DFT results

With r2SCAN, we obtain for ZnTe (under uniaxial strain of -4.5% in the [110] direction) (remark: without LO-TO splitting) a highest optical phonon frequency at Γ of 184 cm-1. As measured, unstrained ZnTe (zinc blende, F-43m) has a highest zone-centre phonon of 177 cm⁻¹ (single crystal, 300 K, off-resonance Raman). With LDA, we obtain for SnO in Pmn21 (remark: without LO-TO splitting) a highest optical phonon frequency at Γ of 473 cm-1. With PBEsol, we obtain for GaInO3 in R3c (under uniaxial strain of -0.8% in the [11-20] direction) (remark: without LO-TO splitting) a highest optical phonon frequency at Γ of 635 cm-1. With PET-MAD-S 1.6 (machine-learned potential), we obtain for wurtzite GaAs in P63mc (remark: without LO-TO splitting) a highest optical phonon frequency at Γ of 260 cm-1. As measured, GaAs (P63mc) has a highest zone-centre phonon of 267 cm⁻¹ (nanostructure, Raman scattering at room temperature). With SevenNet-0 (machine-learned potential), we obtain for Cd2LaKO4 in P4/mmm (remark: without LO-TO splitting) a highest optical phonon frequency at Γ of 474 cm-1. Calculations on HgZnTe2 in P-4m2 (+3% biaxial strain in the (110) plane) with Stillinger-Weber (force field) (remark: without LO-TO splitting) yield a highest optical phonon frequency at Γ of 257 cm-1. With SevenNet-0 (machine-learned potential), we obtain for SnAgNa in P63/mmc (remark: without LO-TO splitting) a highest optical phonon frequency at Γ of 218 cm-1. Calculations on IrNiSi2 in P4mm with PBE (remark: without LO-TO splitting) yield a highest optical phonon frequency at Γ of 394 cm-1. With r2SCAN, we obtain for cubic MoC in Fm-3m (remark: without LO-TO splitting) a highest optical phonon frequency at Γ of 324 cm-1. Calculations on PdRuCr6N2 in P4/mmm with SevenNet-l3i5 (machine-learned potential) (remark: without LO-TO splitting) yield a highest optical phonon frequency at Γ of 912 cm-1. Calculations on ZrTiCo2P2 in P-4m2 with PBEsol (remark: without LO-TO splitting) yield a highest optical phonon frequency at Γ of 391 cm-1. With SevenNet-0 (machine-learned potential), we obtain for Al4P3As in Cm (remark: without LO-TO splitting) a highest optical phonon frequency at Γ of 399 cm-1. With MACE-MPA-0 (machine-learned potential), we obtain for CuYOSe in R3m (remark: without LO-TO splitting) a highest optical phonon frequency at Γ of 348 cm-1. With LDA, we obtain for rock-salt CsBr in Fm-3m (remark: without LO-TO splitting) a highest optical phonon frequency at Γ of 84 cm-1. In the lab, CsBr (Pm-3m) shows a highest zone-centre phonon of 76.39 cm⁻¹ (measured phonon dispersion). Calculations on MoWZrC2 in R3m with PET-OMat-S (machine-learned potential) (remark: without LO-TO splitting) yield a highest optical phonon frequency at Γ of 600 cm-1. With PBE, we obtain for Hf2Si2SeS in P4mm (ε = +1.5% along [001], all other strain components zero) (remark: without LO-TO splitting) a highest optical phonon frequency at Γ of 346 cm-1. Calculations on Ga3Zn in Pm-3m with SevenNet-l3i5 (machine-learned potential) (remark: without LO-TO splitting) yield a highest optical phonon frequency at Γ of 114 cm-1. With PBEsol, we obtain for B2 AlRu in Pm-3m (under biaxial strain of +1% in the (001) plane) (remark: without LO-TO splitting) a highest optical phonon frequency at Γ of 317 cm-1. Calculations on Ag2Mg in Cmcm (P = 12 GPa) with MACE-MPA-0 (machine-learned potential) (remark: without LO-TO splitting) yield a highest optical phonon frequency at Γ of 292 cm-1. With PBEsol, we obtain for an ultrathin sheet of GaSe (ε_biax = +1.6% in plane) (remark: without LO-TO splitting) a highest optical phonon frequency at Γ of 306 cm-1. With r²SCAN+D3(BJ)-ATM, we obtain for rutile GeO2 in P42/mnm (remark: without LO-TO splitting) a highest optical phonon frequency at Γ of 861 cm-1. In the lab, it shows a highest zone-centre phonon of 873 cm⁻¹ (rutile-type, 300 K, micro-Raman spectroscopy). Calculations on rhombohedral Sb in R-3m (-2.25% uniaxial strain along [1-100]) with SevenNet-l3i5 (machine-learned potential) (remark: without LO-TO splitting) yield a highest optical phonon frequency at Γ of 151 cm-1. Measurements on unstrained Sb (R-3m) find a highest zone-centre phonon of 150.8 cm⁻¹ (single crystal, 290 K, femtosecond pump-probe reflectivity). Calculations on MoSi2-type Au2Al in I4/mmm with r2SCAN (remark: without LO-TO splitting) yield a highest optical phonon frequency at Γ of 194 cm-1. With rVV10, we obtain for MoWTe4 in Pmma (under uniaxial strain of +1% in the [001] direction) (remark: without LO-TO splitting) a highest optical phonon frequency at Γ of 264 cm-1. Calculations on TiSc5N6 in P-3m1 with PET-OMat-S (machine-learned potential) (remark: without LO-TO splitting) yield a highest optical phonon frequency at Γ of 627 cm-1. Calculations on beta-GaCo with RPBE (remark: without LO-TO splitting) yield a highest optical phonon frequency at Γ of 221 cm-1. With Stillinger-Weber (force field), we obtain for Zn6SeS2Te3 in P31m (under biaxial strain of +0.8% in the (0001) plane) (remark: without LO-TO splitting) a highest optical phonon frequency at Γ of 407 cm-1. With MACE-MPA-0+D3(BJ) (machine-learned potential), we obtain for AlScO3 in R3c (remark: without LO-TO splitting) a highest optical phonon frequency at Γ of 718 cm-1. Calculations on marcasite-type OsP2 in Pnnm (+1.6% uniaxial strain along [010]) with PBEsol (remark: without LO-TO splitting) yield a highest optical phonon frequency at Γ of 525 cm-1. Calculations on YRh2Si2 in I4/mmm (at 4 GPa) with r2SCAN (remark: without LO-TO splitting) yield a highest optical phonon frequency at Γ of 470 cm-1. With r2SCAN, we obtain for Mg7La in P4/mmm (+2% biaxial strain in the (001) plane) (remark: without LO-TO splitting) a highest optical phonon frequency at Γ of 242 cm-1. With PBE+D3(BJ), we obtain for GaSBr in Pmmn (remark: without LO-TO splitting) a highest optical phonon frequency at Γ of 335 cm-1.